First-principles data

* Na2 Pd1 S2 (Immm), non-spin-polarized: DFT (r2SCAN) calculated bandgap 0.76 eV
* Ba1 Br3 Li1 (P-62c): DFT (r2SCAN) calculated bandgap 5.02 eV
* Cl3 Li4 Nb1 Se2 (P-6m2): HSE06+D3 calculated bandgap 1.83 eV
* Ni1 Sc1 Si2 (Immm): DFT (r2SCAN) calculated bandgap 0.00 eV
* Ga3 Sr2 (Cmcm): DFT (r2SCAN) calculated bandgap 0.00 eV
* Ruddlesden–Popper Ba3Zr2O7: hybrid DFT (HSE06) calculated bandgap 4.71 eV
* Ba3NiCmO6 (R-3c): DFT (r2SCAN) calculated bandgap 0.00 eV
* nickel monophosphide (Pbca): DFT (PBE) calculated bandgap 0.00 eV
* Li3 Nb1 S4 (P-43m): hybrid DFT (HSE06) calculated bandgap 3.79 eV
* F6 Hf1 Ra1 (R-3): PBE0 calculated bandgap 10.03 eV
* K2 Pd1 Se2 (Immm): DD-r²SCANH with spin-orbit coupling calculated bandgap 2.03 eV
* CaB2C4 (Amm2): hybrid DFT (HSE06) calculated bandgap 0.33 eV
* B2 Co2 Fe1 Mn1 (Fmm2): DFT (r2SCAN) calculated bandgap 0.00 eV
* As1 Cs4 I1 (P21/m): hybrid DFT (HSE06) calculated bandgap 0.87 eV
* Be1 La1 Pd2 (Cmcm): DFT (r2SCAN) calculated bandgap 0.00 eV
* CdP2O6 (I-42m): DFT (PBE) calculated bandgap 4.30 eV
* Cs2AuOBr (C2221): hybrid DFT (HSE06) calculated bandgap 2.80 eV
* Br1 Cl1 Pt1 (Pmn21): hybrid DFT (HSE06) calculated bandgap 2.22 eV
* Cu1 Mn1 O4 (C2/c): DFT (r2SCAN) calculated bandgap 0.00 eV
* silver tantalate (R-3c): hybrid DFT (HSE06) calculated bandgap 3.48 eV
* nitrosyl iodide (Pnma): HSE06+D3 calculated bandgap 2.08 eV
* BaAg2SiS4 (I222): hybrid DFT (HSE06) calculated bandgap 1.97 eV [experimental value: BaAg2SiS4 (I-42m): band gap = 2.2 eV (powder, diffuse reflectance)]
* K4Ac7Cl25 (Pm): HSEsol calculated bandgap 5.84 eV
* arsenious oxide (Fdd2): hybrid DFT (HSE06) calculated bandgap 4.61 eV [experimental value: As2O3 (monoclinic, P21/c): band gap = 4.0 eV]